With r2SCAN+rVV10, we obtain for orthorhombic LiMgN a total magnetic moment per atom of 0.0 Bohr magnetons per atom.

Calculations on chalcopyrite CdSnSb2 with r2SCAN+rVV10 yield a volumetric mass density of 5.73 g/cm^3, a decomposition energy (negative if stable) of -5 meV per atom and an energy of cohesion of 2.65 eV per atom.

With r2SCAN, we obtain for the (100) surface of Tl2PbZrS4 (C2/c) (remark: may be polar) a surface energy per unit area of 0.7 J m-2.

Calculations on CuAlGeSe4 (I-4, no. 82) with r2SCAN yield a modulus of rigidity of 28 GPa and a Young's modulus of elasticity of 70 GPa.

Calculations on Ba3CrO6 (Cmc21) (carriers: electrons) with HSE06 with spin-orbit coupling where it matters, at 300 K yield a density of states effective mass for electrons mde with the HSE06 hybrid functional of 13.26 m_e.

With HSE06, we obtain for C2O3F2 (P2_12_12_1, no. 19) a calculated Eg (direct) of 7.40 eV.

With r2SCAN, we obtain for Ac6NpO12 (R-3, no. 148) a formation energy from the elements of -3.6 eV per atom.

Calculations on a (201)-oriented K2UOS3 surface (Pnma, no. 62) with r2SCAN (remark: may be polar) yield a surface energy per unit area of 0.3 J m-2.

With r2SCAN, we obtain for TcFe5Al4 (P4/mmm, no. 123) a formation energy from the elements of -0.2 eV per atom.

Calculations on TaCuAl (Amm2, no. 38) with r2SCAN yield a total magnetic moment per atom of 0.0 Bohr magnetons per atom.

With r2SCAN, we obtain for Ti2NbSn (Cmcm, no. 63) a calculated bandgap of 0.0 eV.

Calculations on In2ZrSe3 (P2_1/m, no. 11) with the study of doping limits (r2SCAN+rVV10, against HSE06's band edges) yield a depth of the n-type pinning level below the bottom of the conduction band of -0.11 eV, a p-type Fermi level limit above Ev of -0.14 eV and a min(n-type doping limit below CBM, p-type doping limit above VBM) of -0.14 eV.

With r2SCAN, we obtain for ordered HfGe0.25Si1.75 (P-1, no. 2) a bulk modulus K of 133 GPa.

Calculations on a C dopant on a N site (C_N) in beta-Si3N4 with the study of a defect (r2SCAN, against HSE06's band edges) yield a formation energy of the defect with the Fermi level at mid-gap, under growth conditions that favour it of 1.53 eV.

Calculations on LaTaON2 (P1) with HSE06 yield a calculated Eg (direct) of 2.27 eV. Experiment gives LaTaON2 (alloy, Imma) a band gap of 2.0 eV (optical measurement).

Calculations on AgHg2GaS4 (I-42m) with r2SCAN yield a hydrogenic donor binding energy of 4.1 meV, an orbit radius of a donor electron in the hydrogenic model of 100.8 Å and a static permittivity εs in the screened Coulomb potential of a point charge of 17.5.